TiPd₃Be₂ [P4/mmm, tetragonal]
functional: r²SCAN
electrons per atom (filled shells, Ti 3d): 2.8
band centre from the Fermi level (filled shells, Ti 3d): -1.82 eV
electrons per atom (filled shells, Pd 4d): 9.2
band centre from the Fermi level (filled shells, Pd 4d): -3.95 eV

NiAs-type MgTe
functional: HSE06
calculated least direct gap: 2.81 eV
calculated band gap with spin-orbit coupling: 1.24 eV
calculated least direct gap with spin-orbit coupling: 2.55 eV
experiment: MgTe (F-43m): band gap 3.5 eV (quoted in the Experimental column of Table 1)

spinel Ni₂GeO₄
functional: r²SCAN+U
electron effective mass: 0.35 electron masses

CsRbCdBr₄ [P2₁/m, monoclinic]
functional: r²SCAN+rVV10
electron effective mass: 0.43 electron masses